Calculated properties

## Ti4V2CN [P-3m1]
SevenNet-0 (machine-learned potential) results
V/N: 13.3 Å3/atom

## Hg₃Cd₂MgSe₆ [P3m1, #156], uniaxial [11̄00] strain of +2%
GGA-PBEsol results
calculated VBM–CBM gap: 0.00 eV

## Bi₄GaEu [Pnma, #62]
PBE+U results
formation energy per atom: -0.25 eV/atom

## Al₂GaPAs₂ [Cm, #8], (001)-plane biaxial strain: -2.25%
HSE06 hybrid DFT results
calculated VBM–CBM gap: 1.86 eV

## B2 OsHf, (111)-plane biaxial strain: +1%
rev-vdW-DF2 results
remark: without LO-TO splitting
maximum zone-center phonon frequency (no LO-TO splitting): 158 1/cm

## CaH2O2 [P-3m1]
PBE+D3(BJ) results
length of lattice vector a: 3.588 Å
c: 4.757 Å
density ρ: 2.320 g cm⁻³
mean nearest-neighbour distance: 1.252 Å
experimental value: a = 3.584, c = 4.896 Å (CdI2 type), density = 2.23 g/cm³ (298 K)

## Re₂W [Fmmm, #69]
GGA-PBEsol results
lowest Γ-point phonon frequency excluding acoustic modes (imaginary reported as negative): -35.47 1/cm

## wurtzite ZnO [P63mc], -0.5% uniaxial strain along [11-20]
PET-MAD-S 1.6 (machine-learned potential) results
V/N: 11.8 Å3/atom
experimental value: unstrained ZnO (P63mc): volume = 11.90 Å³/atom (293 K, diffraction)

## LiNbO2 [P-3m1]
SevenNet-l3i5 (machine-learned potential) results
V/N: 10.9 Å3/atom
experimental value: LiNbO2 (P63/mmc): volume = 9.66 Å³/atom (diffraction)

## GaAuScZr [F4̄3m, #216]
GGA-PBEsol results
electronic DOS in a window of about ±0.2 eV centered on the Fermi energy: 1.360 states/eV per atom
Fermi-surface average of v_F: 1.882 10⁵ m/s

## SnZr₂Sr₃O₉ [P4/mmm, #123], cell parameters taken from Sr₃Ti₂SnO₉
HSE06 hybrid DFT results
calculated VBM–CBM gap: 5.28 eV

## wurtzite AlAs [P63mc], +1.5% biaxial strain in the (0001) plane
DFT-LDA results
lowest Γ-point phonon frequency excluding acoustic modes (imaginary reported as negative): 68.82 1/cm
mean electronic dielectric constant ε_∞: 9.592
experimental value: unstrained AlAs (sphalerite, F-43m): electronic permittivity = 8.16 (extrapolated to high frequency)